{"formula": "Cd2CaP2", "sg": "P-3m1, no. 164", "case": "(11-20)-oriented surface, d_slab = 8.6 Å", "xc": "DFT (PBE)", "calculated band gap [eV]": 0.7, "experiment": "bulk Cd2CaP2 (P-3m1): band gap = 1.58 eV (powder, photoluminescence)"}
{"formula": "SnGeO4", "sg": "P21/c", "case": "(001) surface, 10.2 Å film", "xc": "HSE06@PBE", "calculated band gap [eV]": 2.6}